{"compound": "cubic BiFeSrBaO6", "space_group": "F-43m, No. 216", "system": "uniaxially strained by +1% along [110]", "method": "PBE", "remark": "not the ground state", "magnetic moment per atom [Bohr magnetons per atom]": 0.3}
{"compound": "tetragonal SiF4", "space_group": "I4/mmm, No. 139", "system": "2 GPa", "method": "MS2", "CBM effective mass [m0]": 0.59}
{"compound": "2H-SiGe", "method": "SevenNet-l3i5 (machine-learned potential)", "shear modulus (VRH average) [GPa]": 38.52, "Young's modulus E in the Hill approximation [GPa]": 98.06, "elastic stiffness c11 [GPa]": 127.4, "elastic stiffness c12 [GPa]": 49.91, "elastic stiffness c13 [GPa]": 39.59, "elastic stiffness c33 [GPa]": 135.0}
{"compound": "La2ScAlO6", "space_group": "R-3", "system": "on the lattice of La2LuAlO6", "method": "HSE06", "computed bandgap energy [eV]": 6.2}
{"compound": "tetragonal In4AsSb3", "space_group": "P-4m2, No. 115", "method": "PBE", "a [Å]": 4.630, "c-axis length [Å]": 12.98, "density [g/cm^3]": 5.368, "average distance from each atom to its closest neighbor [Å]": 2.812, "shortest In–neighbor distance in the first coordination shell [Å]": 2.738, "maximum first-shell bond length around indium [Å]": 2.860}
{"compound": "smithsonite (ZnCO3)", "space_group": "R-3c, No. 167", "system": "uniaxially strained by +0.5% along [1-100]", "method": "PBEsol", "volume [Å³ per atom]": 9, "observed": "unstrained ZnCO3 (R-3c): volume = 9.39 Å³/atom (diffraction)"}
{"compound": "monoclinic WSnS4", "space_group": "P2/m, No. 10", "system": "at the lattice parameters of SnWSe4", "method": "LDA", "remark": "doubtful", "DOS near EF (about ±0.2 eV) [states/eV per atom]": 0.212}
{"compound": "orthorhombic Al12CuIr3", "space_group": "Pmm2, No. 25", "system": "5 GPa", "method": "r2SCAN", "maximum first-shell bond length around copper [Å]": 2.834, "volumetric strain [%]": -3.154}
{"compound": "orthorhombic GaBNSb", "space_group": "Pmn2_1, No. 31", "method": "PBEsol", "volume [Å³ per atom]": 15}
{"compound": "hexagonal CuPt", "space_group": "P6_3/mmc, No. 194", "method": "SevenNet-l3i5 (machine-learned potential)", "volume [Å³ per atom]": 14}
{"compound": "rhombohedral GaPbNi4Mn2", "space_group": "R-3m, No. 166", "method": "MACE-MPA-0 (machine-learned potential)", "lowest optical phonon frequency at Γ (imaginary shown as negative) [cm^-1]": 83.34}
{"compound": "KBiSn2O6", "space_group": "C2/m", "method": "PBEsol+U", "CBM effective mass [m0]": 0.37}
{"compound": "6H-ZnS", "system": "(0001)-plane biaxial strain: +0.8%", "method": "PBEsol", "computed minimum direct band gap [eV]": 2.049, "observed": "unstrained ZnS (6H, P63mc): band gap = 3.84 eV"}
{"compound": "Cd2HgS2Se", "space_group": "P3m1", "system": "+0.8% biaxial strain in the (0001) plane", "method": "PBE+D3(BJ)", "strain energy [meV/atom]": 0.880, "avg. in-plane stress (+ = tension) [GPa]": 0.658}
{"compound": "GePb7", "space_group": "P-43m", "method": "rSCAN", "DOS near EF (about ±0.2 eV) [states/eV per atom]": 0.241}
{"compound": "tetragonal NbTaHfSi3", "space_group": "I4mm, No. 107", "method": "PBEsol", "volume [Å³ per atom]": 17}
{"compound": "rhombohedral Zr3Si3N8", "space_group": "R3, No. 146", "method": "PBEsol", "volume [Å³ per atom]": 12}
{"compound": "orthorhombic PbAu2CO", "space_group": "Amm2, No. 38", "method": "MACE-MPA-0 (machine-learned potential)", "remark": "doubtful: it relaxed to a cell whose proportions differ from the given one's by over 8%", "E_f [eV per atom]": 0.4}
{"compound": "LaSb2As3", "space_group": "P-6m2", "method": "revPBE", "remark": "doubtful", "DOS near EF (about ±0.2 eV) [states/eV per atom]": 0.341}
{"compound": "SnPtS2Se2", "system": "sheet, +0.8% biaxial strain in its plane", "method": "HSE06", "computed minimum direct band gap [eV]": 1.909}
{"compound": "orthorhombic VScMg2", "space_group": "Pmmm, No. 47", "system": "spin-paired calculation", "method": "PBEsol", "computed bandgap energy [eV]": 0.0}
{"compound": "monoclinic GeSiO4", "space_group": "Cc, No. 9", "system": "(001) in-plane biaxial strain of +1.6%, no out-of-plane cell relaxation", "method": "revPBE", "CBM effective mass [m0]": 0.79}
{"compound": "orthorhombic RhIr", "space_group": "Pmm2, No. 25", "method": "PET-OMat-S (machine-learned potential)", "E_f [eV per atom]": 0.0}
{"compound": "monoclinic Al2B3N3P2", "space_group": "Cm, No. 8", "system": "20 GPa", "method": "r2SCAN", "a [Å]": 9.464, "lattice parameter b [Å]": 2.969, "c-axis length [Å]": 7.355, "density [g/cm^3]": 3.413, "average distance from each atom to its closest neighbor [Å]": 1.671, "shortest Al–neighbor distance in the first coordination shell [Å]": 1.829}
{"compound": "rhombohedral TiBaO3", "system": "uniaxially strained by -1.5% along [0001]", "method": "PET-MAD-S 1.6 (machine-learned potential)", "strain energy [meV/atom]": 2.142, "σ (uniaxial, tension positive) [GPa]": -3.599}
{"compound": "monoclinic AgLiCO3", "space_group": "P2_1, No. 4", "system": "P21 atomic arrangement with 67% mixed pairs", "method": "r2SCAN", "computed bandgap energy [eV]": 2.3}
{"compound": "tetragonal LaOF", "method": "HSE06", "computed bandgap energy [eV]": 6.5}
{"compound": "WNb2CN2", "space_group": "Immm", "method": "PBEsol", "DOS near EF (about ±0.2 eV) [states/eV per atom]": 0.492}
{"compound": "W4SSe7", "space_group": "P3m1", "system": "+2% biaxial strain in the (0001) plane", "method": "PET-OMAD-S+D3(BJ) (machine-learned potential)", "volume [Å³ per atom]": 19}
{"compound": "Sc2YAl2N5", "space_group": "C2/m", "method": "rev-vdW-DF2", "harmonic average of the effective mass of holes over crystal directions [m0]": 0.416}
{"compound": "C2Si", "space_group": "P3m1", "system": "-2.4% biaxial strain in the (0001) plane", "method": "non-SCC DFTB (tight binding)", "remark": "without LO-TO splitting", "maximum zone-center phonon frequency (no LO-TO splitting) [cm^-1]": 1165}
{"compound": "tetragonal Tl2Co3CrSe4", "space_group": "P-4m2, No. 115", "system": "applied [110]–[001] shear of +3.6%", "method": "rev-vdW-DF2", "remark": "doubtful", "computed bandgap energy [eV]": 0.0}